Computed values

AlN (space group P-6m2) / HSE06@PBE / calculated minimum direct band gap 3.162 eV [experiment: AlN (F-43m): smallest direct gap = 5.93 eV (film, spectroscopic ellipsometry)]
indium (space group R-3m), (10-10) face, slab thickness = 9.3 Å / WC / electronic DOS in a window of about ±0.2 eV centered on the Fermi energy 0.468 states/eV per atom
intermetallic CoFe (space group Imma), (001) face, slab thickness = 11.9 Å / PBE (remark: doubtful: it includes the strain energy of another functional's geometry) / γ_surf 2.48 J/m²
hcp Y (space group P63/mmc), (10-11) surface, 10.9 Å film / PBEsol / avg. NN distance rNN 3.379 angstrom / slab thickness between the outermost nuclei 8.309 angstrom / shortest interatomic distance 3.342 angstrom
AsGa2N (space group P-4m2) / PBEsol / cell volume per atom 16.4 Å³/atom
AsCd2Cl (space group R3m), (11-20) face, slab thickness = 4.4 Å / r²SCAN / valence band maximum below the vacuum level 5.76 eV
Sc2SeTe2, neutral selenium vacancy defect (VSe) in a sheet, supercell of 35 atoms / PBE (remark: doubtful: the moment doesn't fit the electron count, so bands are partly filled on this k-mesh) / cell spin magnetic moment 0.500 μB / largest local magnetic moment (spin contribution) 0.194 μB
indium aluminum phosphide InAl2P3 (space group Imm2) / PBEsol / calculated energy gap 1.42 eV
cesium nickel oxide Cs2NiO2 (space group I4/mmm), neutral cesium vacancy defect (VCs), supercell of 25 atoms / LDA (remark: doubtful: the moment doesn't fit the electron count, so bands are partly filled on this k-mesh) / cell spin magnetic moment 9.889 μB / largest local magnetic moment (spin contribution) 1.084 μB
alpha-quartz germanium dioxide (space group P3_121), neutral germanium vacancy defect (VGe), supercell of 27 atoms / PBE / average nearest-neighbor outward relaxation at the defect site -0.232 angstrom / maximum atomic displacement in the host lattice 0.609 angstrom
Rb2Se4Te (space group C2/m) / PBEsol / lattice parameter a 10.84 angstrom / lattice parameter b 8.613 angstrom / c-axis length 5.286 angstrom / density ρ 4.660 g/cm³ / avg. NN distance rNN 2.764 angstrom / angle β between the conventional lattice vectors a and c 117.5 °
fcc aluminum, (110) face, slab thickness = 7.1 Å / PBE / work function φ 3.99 eV [experiment: work function = 4.28 eV (fcc, (110) face)]
hafnium tungsten oxide HfWO5 (space group Pmma), tantalum at the tungsten position (TaW), site fraction 1/4 / PBE / lattice parameter a 7.490 angstrom / lattice parameter b 3.871 angstrom / c-axis length 6.334 angstrom / mean dopant-site bond length (CN = 6) 1.985 angstrom / ΔV/V (per-atom volumes) 1.457 %
InGaZnO4 (space group R3m), (11-20) surface, 8.4 Å film / HSE06+D3(BJ)-ATM / calculated minimum direct band gap 3.004 eV [experiment: bulk InGaZnO4 (R-3m): band gap = 3.27 eV (powder, optical gap)]
α-bismuth ferrite, neutral bismuth vacancy defect (VBi), 40-atom host supercell, chemical potentials taken from the elemental phases / r²SCAN (remark: doubtful) / E_form 4.30 eV
vanadium tungsten silicide VWSi4 (space group Cmmm), (010) face, slab thickness = 3.9 Å / PBEsol / γ_surf 2.53 J/m²